r2SCAN predicts that BeMg4Se5 (I-4) has a D_calc of 3.436 g/cm^3, a mean nearest-neighbour distance of 2.414 Å, a lattice constant a of 9.133 Å, a unit-cell parameter c of 5.808 Å and a Mg-site bond length averaged over the 4 nearest neighbours of 2.571 Å.
OFR2 predicts that BiSnCu (F-43m) has an average volume per atom of 24 Å³ per atom.
EV93 predicts that NbLaSr2O6 (C2/m) has a hole conductivity effective mass (directional harmonic mean) of 3.565 m₀.
LDA predicts that tetradymite-type Sb2SeTe2 (remark: without LO-TO splitting) has a highest-frequency Γ mode without LO–TO splitting of 182 1/cm. Experimentally, Sb2SeTe2 (R-3m) has a highest zone-centre phonon of 168 cm⁻¹ (rhombohedral tetradymite-type, 300 K, polarised micro-Raman).